Calculated properties

LaScO3 (P3m1) was studied in HSE03, where its theoretical min. direct gap equals 4.970 eV. In experiments on LaScO3 (Pnma), the band gap is 6.0 eV (onset of optical conductivity).